Calculated properties

With r2SCAN+U, we obtain for Cs$_{2}$FeVBr$_{6}$ in Fm$\bar{3}$m, No. 225 a mean atomic volume of 30.8 Å^3/atom.
With r2SCAN+U, we obtain for BeCoCl$_{4}$ in I$\bar{4}$, No. 82 a mean atomic volume of 23.7 Å^3/atom.
With HSE06+D3, we obtain for Cu$_{2}$PtI$_{4}$ in P$\bar{1}$, No. 2 a calculated band gap of 1.50 eV.
With DFT-r2SCAN, we obtain for Ti$_{2}$Nb$_{2}$Ga in I4/mmm, No. 139 a ρ of 6.91 g/cm³, a formation energy ΔE$_{cp}$ relative to the most competing phases of 35 meV atom⁻¹, an E$_{coh}$ per atom of 5.27 eV atom⁻¹ and a DOS at the Fermi level of 0.96 per eV per atom.
With DFT-PBE, we obtain for NaFeAs in P4/nmm, No. 129 a ρ of 4.66 g/cm³, a formation energy ΔE$_{cp}$ relative to the most competing phases of -22 meV atom⁻¹, an E$_{coh}$ per atom of 3.30 eV atom⁻¹ and a DOS at the Fermi level of 0.18 per eV per atom.
With r2SCAN+rVV10, we obtain for La$_{4}$Y$_{2}$Pb$_{2}$C in I4/mmm, No. 139 a B$_{0}$ of 53 GPa.
Calculations on Bi2Te2BrCl in Pm with r2SCAN+D3 yield a heat of formation of -0.63 eV atom⁻¹.
With r2SCAN+U, we obtain for Cs$_{2}$FeF$_{4}$ in I4/mmm, No. 139 a heat of formation of -2.83 eV atom⁻¹.
Calculations on Ba$_{3}$PtC$_{2}$ in R$\bar{3}$, No. 148 with DFT-HSE06 yield a ρ of 4.90 g/cm³ and a formation energy ΔE$_{cp}$ relative to the most competing phases of 212 meV atom⁻¹.
With r2SCAN+rVV10, we obtain for Cs$_{2}$CaSiTe$_{4}$ in I$\bar{4}$2m, No. 121 a mean atomic volume of 39.3 Å^3/atom.
Calculations on Li$_{2}$Mn$_{3}$F$_{12}$ in R$\bar{3}$, No. 148 (element: Li) with r2SCAN+U yield an energy above hull after full Li removal of 20 meV atom⁻¹.
With DFT-PBE, we obtain for LaHoSeS2 in Pnma a heat of formation of -2.07 eV atom⁻¹.
Calculations on MnI2 in Pnnm with PBE, unrelaxed yield an average altermagnetic spin-splitting energy at the PBE level of 0.057 eV, a maximal altermagnetic spin-splitting energy at the GGA-PBE level of 0.28 eV and a maximum local magnetic moment (PBE) of 4.40 μB.
With DFT-r2SCAN, we obtain for TiNbCo$_{4}$Al$_{2}$ in R$\bar{3}$m, No. 166 a heat of formation of -0.52 eV atom⁻¹.
Calculations on K2Ag3I5 in P3m1 with r2SCAN+rVV10 yield a heat of formation of -0.77 eV atom⁻¹.
With r2SCAN0, we obtain for RbNbF$_{6}$ in R$\bar{3}$, No. 148 a calculated E$_{g}$ (direct) of 9.07 eV, a ρ of 3.78 g/cm³ and a formation energy ΔE$_{cp}$ relative to the most competing phases of -52 meV atom⁻¹.
With r2SCAN+U, we obtain for CrVO3 in R32 a heat of formation of -2.44 eV atom⁻¹.
With DFT-r2SCAN, we obtain for CeNb$_{4}$Ru$_{5}$ in P4/m, No. 83 a heat of formation of -0.22 eV atom⁻¹.
With DFT-PBE, we obtain for WIr in P4/mmm, No. 123 a mean atomic volume of 15.2 Å^3/atom. Measurements on WIr (Pmma) find a volume of 14.78 Å³/atom (diffraction).
With r2SCAN+rVV10, we obtain for HgTi$_{2}$N$_{2}$Cl$_{4}$ in P2$_{1}$/c, No. 14 a ρ of 4.29 g/cm³, a formation energy ΔE$_{cp}$ relative to the most competing phases of 36 meV atom⁻¹ and an E$_{coh}$ per atom of 4.35 eV atom⁻¹.
With r2SCAN+rVV10, we obtain for Zn$_{4}$SeS$_{3}$ in P$\bar{4}$3m, No. 215 a heat of formation of -0.93 eV atom⁻¹.
With DFT (LDA), we obtain for Th6ScNi3 in P63mc a mean atomic volume of 23.5 Å^3/atom.
Calculations on vacancy-ordered double perovskite Cs2PdBr6 in Fm-3m with r2SCAN+rVV10 yield a ρ of 4.78 g/cm³, a formation energy ΔE$_{cp}$ relative to the most competing phases of -55 meV atom⁻¹ and an E$_{coh}$ per atom of 2.83 eV atom⁻¹.
With DFT-PBE, we obtain for Sc$_{2}$Zr$_{3}$AgSb$_{3}$ in P6$_{3}$/mcm, No. 193 a mean atomic volume of 21.8 Å^3/atom.
With DFT-PBE, we obtain for CaSnAs2 in I-42d a heat of formation of -0.49 eV atom⁻¹.
Calculations on Co2CrCl6 in Pnnm with r2SCAN+U+rVV10 yield a mean atomic volume of 20.6 Å^3/atom.
Calculations on Mn2Ni2Pt3Au in Pmmm with DFT-PBE yield a mean atomic volume of 14.3 Å^3/atom.
Calculations on RbNi$_{2}$O$_{4}$ in R$\bar{3}$m, No. 166 with r2SCAN+U yield a maximum local magnetic moment of 1.65 μB, a magnetisation μ$_{0M}$ of 0.00 T and a magnetic energy difference ΔE = E$_{other}$ − E$_{FM}$ (lowest-energy other order) of -2 meV per magnetic atom.
Calculations on Ti3Al in I4/mmm with DFT-PBE yield a heat of formation of -0.25 eV atom⁻¹. Experimentally, Ti3Al (P63/mmc) has a formation enthalpy of -100.4 kJ/mol (300 K).
With r2SCAN+rVV10, we obtain for Na$_{2}$ZnSnSe$_{4}$ in I$\bar{4}$, No. 82 a ρ of 4.13 g/cm³ and an E$_{coh}$ per atom of 3.17 eV atom⁻¹.
With DFT-HSE06, we obtain for BeTe in R3m a calculated E$_{g}$ (direct) of 3.74 eV. In experiments on BeTe (F-43m), the smallest direct gap is 4.1 eV (298 K).
With r2SCAN+rVV10, we obtain for PbGePo$_{2}$ in R3m, No. 160 a B$_{0}$ of 35 GPa.